HSE gives farringtonite-type Co3(PO4)2 [P21/c] a largest sphere-integrated Co moment magnitude of 2.66 Bohr magnetons. In the lab, it shows an ordered moment of 3.49 μB (single crystal, for Co, 4.2 K, single-crystal neutron diffraction). HSE predicts that CuCrF5 [C2/c] has a largest sphere-integrated Cr moment magnitude of 2.42 Bohr magnetons and a largest sphere-integrated Cu moment magnitude of 0.83 Bohr magnetons. HSE predicts that RbRhIO6 [P312] has a largest sphere-integrated Rh moment magnitude of 0.53 Bohr magnetons and a largest sphere-integrated O moment magnitude of 0.13 Bohr magnetons. HSE gives KSn2VF8 [P-1] a largest sphere-integrated V moment magnitude of 1.52 Bohr magnetons. HSE gives Cu5Mn2O2(PO4)4 [C2] a largest sphere-integrated Mn moment magnitude of 3.29 Bohr magnetons and a largest sphere-integrated Cu moment magnitude of 0.78 Bohr magnetons. HSE predicts that C28H22Cl2CuN6O2S2 [P-1] has a largest sphere-integrated Cu moment magnitude of 0.67 Bohr magnetons. HSE gives Zn(O2)Cl2 [P-1] a largest sphere-integrated O moment magnitude of 0.56 Bohr magnetons. HSE predicts that K3CaMn2Cl9 [P-3m1] has a largest sphere-integrated Mn moment magnitude of 4.45 Bohr magnetons. HSE gives SrMn3(CO3)4 [R32] a largest sphere-integrated Mn moment magnitude of 4.26 Bohr magnetons. HSE predicts that MnFe2I8 [C2/m] has a largest sphere-integrated Mn moment magnitude of 4.58 Bohr magnetons, a largest sphere-integrated Fe moment magnitude of 3.84 Bohr magnetons and a largest sphere-integrated I moment magnitude of 0.15 Bohr magnetons. HSE gives MoBr2Cl2 [C2/m] a largest sphere-integrated Mo moment magnitude of 1.35 Bohr magnetons. HSE predicts that LiCdCoF6 [C2/c] has a largest sphere-integrated Co moment magnitude of 3.21 Bohr magnetons and a largest sphere-integrated F moment magnitude of 0.11 Bohr magnetons. HSE predicts that Mg7NiSi4O16 [P-1] has a largest sphere-integrated Ni moment magnitude of 1.71 Bohr magnetons. HSE gives C7H10CuN2O6 [P-1] a largest sphere-integrated Cu moment magnitude of 0.73 Bohr magnetons. HSE predicts that GdMnSbO6 [P312] has a largest sphere-integrated Gd moment magnitude of 6.89 Bohr magnetons and a largest sphere-integrated Mn moment magnitude of 2.65 Bohr magnetons. HSE gives ordered Sr3.5Ca0.5RhO6 [R32] a largest sphere-integrated Rh moment magnitude of 0.59 Bohr magnetons.